Calculated properties

orthorhombic Nd3Te2 (Pnma) | r2SCAN (remark: 4f moments left out) | magnetization M 0.00 μ_B/atom
tetragonal W3Si4 (I4/mmm) | r2SCAN | magnetization M 0.00 μ_B/atom
orthorhombic IrAl2 (Pnma) | r2SCAN | magnetization M 0.00 μ_B/atom
4H-barium ruthenate | r2SCAN | magnetization M 0.00 μ_B/atom; vs lab value: BaRuO3 (3C cubic perovskite, Pm-3m): saturation moment per atom 0.16 μB
monoclinic Ba2SnS4 (P21/c) | r2SCAN | magnetization M 0.00 μ_B/atom
cubic GdHg (Pm-3m) | r2SCAN | magnetization M 3.90 μ_B/atom
orthorhombic CaLa3Te4 (Cmmm) | LDA | magnetization M 0.00 μ_B/atom
rhombohedral SmGaTe2 (R-3m) | r²SCAN+rVV10 (remark: 4f moments left out) | magnetization M 0.00 μ_B/atom
monoclinic Sr2CeIrO6 (P21/c) | r2SCAN (remark: the magnetic order is undecided) | magnetization M 0.10 μ_B/atom
hexagonal LaPd2Pt3 (P6/mmm) | revTPSS | magnetization M 0.00 μ_B/atom
KCuThS3 (Cmcm) | HSE06 | magnetization M 0.00 μ_B/atom
monoclinic Nb15C8Sb (Cm) | r2SCAN | magnetization M 0.00 μ_B/atom
Hf2NbC3 (P-3m1) | r2SCAN | magnetization M 0.00 μ_B/atom
monoclinic Sr8Ca15MgSb16 (Cm) | HSEsol | magnetization M 0.00 μ_B/atom
alpha-copper(I) tetrachloroaluminate | r2SCAN | magnetization M 0.00 μ_B/atom
monoclinic Sb4(PO4)3(SO4) (Cm) | vdW-DF-cx (remark: the magnetic order is undecided) | magnetization M 0.04 μ_B/atom
orthorhombic BaW2O6(TeO3) (Pnma) | r2SCAN | magnetization M 0.00 μ_B/atom
cubic titanium monosilicide (TiSi) (Fm-3m) | r2SCAN | magnetization M 0.00 μ_B/atom
monoclinic TaMoS4 (Pm) | r²SCAN+D4 | magnetization M 0.00 μ_B/atom
monoclinic Rb2Sb4S7 (P21/c) | r2SCAN | magnetization M 0.00 μ_B/atom
orthorhombic Te2SeO7 (Pmn21) | r2SCAN | magnetization M 0.00 μ_B/atom
lakargiite (calcium zirconium oxide) | HSE06 | magnetization M 0.00 μ_B/atom
cubic Y4Rh7As6 (Im-3m) | r2SCAN | magnetization M 0.00 μ_B/atom
Fe3Ni4Ga (I4/mmm) | r2SCAN | magnetization M 1.40 μ_B/atom